Simulation summary

We ran PBE+D4 on KBi2 (I41/amd) (remark: doubtful) and found that its DOS within ~0.4 eV of E_F is 0.460 states/eV per atom.
When the (100) surface of orthorhombic Ir2Co (Immm, no. 71) (4.0-Å-thick slab) is calculated with DFT-PBE, the calculated electronic band gap is 0.00 eV.
We ran DFT-PBEsol on Mo substituting for Fe in C15 HfFe2 (Fd-3m) (1 in 16) and found that its DOS within ~0.4 eV of E_F is 0.806 states/eV per atom, its spin polarization near the Fermi level is -4.58 %, its total spin moment per cell is 24.13 μB and its maximum site-projected spin moment is 1.930 μB.
When a 2D slab of trigonal HfSeTe (P3m1, no. 156) (thickness of 3 layers) is calculated with DFT-PBE (remark: doubtful), the electron work function is 4.92 eV.
When an Al substitutional on Cd (site 2 of 2) in monoclinic Cd2Hg2ZnTe5 (Cm, no. 8) (1 in every 6 substituted) is calculated with DFT-PBEsol, the calculated ε(lowest unoccupied) − ε(highest occupied) is 0.000 eV.
We ran DFT (LDA) on a sheet of ZrCl (R-3m) (3 layers) and found that its energy of cleavage is 0.20 J/m^2.
We ran DFT-PBEsol on the (11-20) surface of rhombohedral PbSnSe2 (R-3m, no. 166) (6.4-Å-thick slab) and found that its surface energy γ is 0.55 J/m^2.
When a 2D slab of orthorhombic ordered W0.5Mo0.5O3 (Amm2, no. 38) (1L nanosheet) is calculated with vdW-DF2 (remark: doubtful), the electron work function is 8.07 eV.
When the (001) surface of monoclinic Cr3Se4 (17.2-Å-thick slab) is calculated with DFT-PBE, the DOS within ~0.2 eV of E_F is 0.377 states/eV per atom, the spin polarization near the Fermi level is 87.68 % and the maximum site-projected spin moment is 3.137 μB.
We ran DFT-PBEsol on a (100) film of Hf2Pd (about 8 Å thick, with Hg for the outermost Pd) and found that its DOS within ~0.2 eV of E_F is 1.044 states/eV per atom.
We ran vdW-DF-cx on a 2D slab of alpha-GeS (1L nanosheet) and found that its electron affinity (EA) is 3.33 eV. In experiments on GeS (Pnma), the electron affinity is 4.11 eV (photoemission ionisation energy minus band gap).
We ran PBE+D3(BJ) on a neutral H interstitial defect in trigonal ordered MoS0.25Se1.75 (P3m1, no. 156) (simulation box of 36 atoms) and found that its largest displacement magnitude among host-lattice atoms is 0.051 Å.
When monoclinic Fe2GeS2Se (Pc, no. 7) is calculated with MACE-MPA-0 (machine-learned potential), the V/N is 14.6 A^3/atom.
We ran DFT (r2SCAN) on the (110) surface of tetragonal SrCaPBr (P4/mmm, no. 123) (12.3-Å-thick slab) and found that its electron affinity (EA) is 2.60 eV.
When a neutral Ag vacancy (next to 8 Ag, 2 In and 2 Sn) in Ag6InSn (P4/mmm) (32-atom cell, from the pure elements) is calculated with DFT-PBEsol (remark: doubtful), the E_f is 0.63 eV.
We ran hybrid DFT (HSE06) on the (11-20) surface of CuCrS2 (R3m) (5.2 Å film) and found that its net magnetic moment μ is 0.75 μ_B/atom.
We ran MACE-MPA-0 (machine-learned potential) on a neutral vacant Na site in rhombohedral NaBiSSe (R3m, no. 160) (relative to the pure elements, supercell of 28 atoms) and found that its E_f is 1.86 eV.
We ran PET-OMat-S (machine-learned potential) on TiTaAl4 (Amm2) and found that its V/N is 16.0 A^3/atom.
We ran DFT-PBEsol on the (100) surface of monoclinic TeSe5 (C2, no. 5) (5.3-Å-thick slab) and found that its surface energy γ is 0.27 J/m^2.
We ran PBE+D3(BJ) on monoclinic ordered In0.5Ga0.5Se (C2/m, no. 12) and found that its V/N is 24.5 A^3/atom.
When the (010) surface of orthorhombic AuAg (Pmmn, no. 59) (12.1-Å-thick slab) is calculated with DFT-PBEsol, the nearest-neighbor distance averaged over all atoms is 2.842 Å, the slab thickness between the outermost nuclei is 10.14 Å and the separation of the closest pair of atoms is 2.829 Å.
We ran HSE06@PBE on a 2D slab of monoclinic AlBr3 (C2/m, no. 12) (1L nanosheet) and found that its calculated electronic band gap is 5.19 eV.
When a Ca substitutional on Sr in trigonal SrCd2As2 (P-3m1, no. 164) (1 in every 6 substituted) is calculated with PBE0@PBE, the calculated maximum gap around the Fermi energy is 1.421 eV and the calculated ε(lowest unoccupied) − ε(highest occupied) is 1.421 eV.
We ran DFT-PBE on rutile GeO2 (P42/mnm) and found that its calculated maximum gap around the Fermi energy is 1.227 eV and its calculated ε(lowest unoccupied) − ε(highest occupied) is 1.227 eV. As measured, GeO2 (P42/mnm) has a band gap of 4.6 eV (rutile, single crystal, spectroscopic ellipsometry).
We ran DFT-PBEsol on the (010) surface of monoclinic Ag3O4 (P2_1/c, no. 14) (9.2-Å-thick slab) and found that its DOS within ~0.2 eV of E_F is 0.599 states/eV per atom.
We ran DFT (LDA) on the (10-11) surface of PbSb2O6-type SrSb2O6 (P-31m, no. 162) (7.0-Å-thick slab) and found that its calculated electronic band gap is 2.06 eV. In experiments on bulk SrSb2O6 (P-31m), the band gap is 5.0 eV (powder, optical).
When CoNiGeSi (Pmc21) is calculated with DFT-PBEsol (remark: without LO-TO splitting), the top zone-centre optical mode is 398 1/cm.
When a (11-20)-oriented film of GaAlPSb (slab thickness of about 8 Å, indexed in the ordered cell, Sb atoms nearest the surface replaced with Bi) is calculated with DFT-PBE, the electron affinity (EA) is 3.69 eV.
When a 2D slab of rhombohedral BiInSe3 (R3m, no. 160) (thickness of 2 layers) is calculated with PBE+D3(BJ) (remark: doubtful), the electron affinity (EA) is 4.49 eV.
We ran HSE06@PBE on the (11-20) surface of trigonal Mg3SSe2 (P3m1, no. 156) (8.3-Å-thick slab) and found that its electron affinity (EA) is 3.15 eV.
When the (11-20) surface of rhombohedral ScZnAlO4 (R3m, no. 160) (4.8-Å-thick slab) is calculated with DFT-PBE, the electron affinity (EA) is 2.66 eV.
When the (10-10) surface of delafossite AgInO2 (R-3m) (4.8 Å film) is calculated with DFT-PBE, the nearest-neighbor distance averaged over all atoms is 2.066 Å, the slab thickness between the outermost nuclei is 3.956 Å and the separation of the closest pair of atoms is 1.948 Å.